First-principles data

Formula, Symmetry, Case, Method, Remark, Result, experiment
CsKNaLuF6, I-4, -, r2SCAN+SOC, -, volume 17.1 Å³ per atom, -
RhPt₅Zr₄Y₂, I4/mmm, -, PBEsol, -, D_calc 11.82 g cm⁻³; mean distance to the closest neighbouring atom 2.843 angstrom; cell parameter a 4.719 angstrom; c-axis length 20.46 angstrom; mean Rh–neighbor distance (13 nearest neighbors) 3.012 angstrom; mean Pt–neighbor distance (13 nearest neighbors) 3.063 angstrom, -
TeSe₂, C2, -1.5% (010) biaxial strain, HSE06+D3(BJ), -, calculated lowest direct bandgap 1.359 eV, -
Al₄CuRu₃, P4/mmm, -, r2SCAN, -, ab-plane electron-phonon resistivity at 300 K 8.539 μΩ·cm; phonon-induced electrical resistivity in the c direction at 300 K 16.52 μΩ·cm; λ 0.203; mean free path l_e of conduction electrons at 300 K 14.76 nm, -
PdRuP, F-43m, -, RPA@r2SCAN, -, E_form -0.41 eV atom⁻¹, -
SrAlSi, Cmcm, -, PBEsol, -, E_form -0.31 eV atom⁻¹, -
LiO, P4₂/mmc, -, PBEsol, -, volume 10.4 Å³ per atom, LiO (P63/mmc): volume = 8.47 Å³/atom (diffraction)
Li₃HF₂, P-3m1, -, PBEsol, -, volume 8.0 Å³ per atom, -
Al₂NiRh, Pmma, -, PBEsol, -, E_form -0.86 eV atom⁻¹, -
ordered Mg₀.₂₅Zn₀.₂₅Hg₀.₅S, I-42m, -, PBEsol, -, hole conductivity effective mass (directional harmonic mean) 0.258 m₀; G_VRH 19.40 GPa; modulus of elasticity (Hill average) 52.82 GPa; elastic constant C11 80.09 GPa; elastic constant C12 56.71 GPa, -
ordered Hg₀.₅Cd₀.₂₅Zn₀.₂₅O, I-42m, -, PET-OMat-S (machine-learned potential), doubtful: the cell is unstable against strain in DFT, elastic constant C44 20.67 GPa; Poisson's ratio (Voigt–Reuss–Hill average) 0.415; polycrystalline longitudinal sound velocity 3.760 km/s; polycrystalline transverse sound velocity 1.435 km/s; elastic-constant Debye temperature T_D 190.4 K, -
ordered Rb₃TeSe₀.₅S₀.₅, P3, -, PET-MAD-S 1.6 (machine-learned potential), -, bulk elastic modulus 15 GPa, -
Hg3Zn2S5, R3m, -, r2SCAN, -, volume 23.3 Å³ per atom, -
CdIn2GeSbAs3, Cm, -, LDA, -, volume 27.0 Å³ per atom, -
In₃Te₂, C2/m, -, BEEF-vdW, -, average DOS within approximately ±0.4 eV of the Fermi level 0.391 states/eV per atom, -
SrBePH, P3m1, -, MACE-MPA-0 (machine-learned potential), -, lowest Γ-point phonon frequency excluding acoustic modes (imaginary reported as negative) 176.5 cm⁻¹, -
Ca₃Sb₂S₄Te₂, R-3m, +0.75% (0001) biaxial strain, r2SCAN+D3(BJ), -, lowest Γ-point phonon frequency excluding acoustic modes (imaginary reported as negative) 24.79 cm⁻¹, -
Sn₃Ge₈Si, P3m1, -, PET-MAD-S 1.6 (machine-learned potential), -, E_form 0.07 eV atom⁻¹, -
RuVNb, I4mm, -, r2SCAN, -, average DOS within approximately ±0.2 eV of the Fermi level 0.785 states/eV per atom; average band velocity magnitude at E_F 4.190 10⁵ m/s, -
CdAg₂I₄, P-42m, -, LDA, -, volume 34.2 Å³ per atom, -
ScPS2, Cm, -, PBEsol, -, polycrystalline transverse sound velocity 2.434 km/s; elastic-constant Debye temperature T_D 285.9 K, -
Ag3VTe4, P-43m, -, PBEsol, -, hole conductivity effective mass (directional harmonic mean) 0.416 m₀; G_VRH 8.62 GPa; modulus of elasticity (Hill average) 22.83 GPa; elastic constant C11 38.29 GPa; elastic constant C12 13.21 GPa, -
InAl2PAs2, Imm2, at 1 GPa, r2SCAN, -, largest Al–ligand distance in the first coordination shell 2.453 angstrom; ΔV/V_0 -1.302 %, -
Mo₂WSe₂Te₄, P3m1, -1% (0001) biaxial strain, r2SCAN+rVV10, -, lattice strain Δd/d_0 of the (0001) planes 0.432 %, -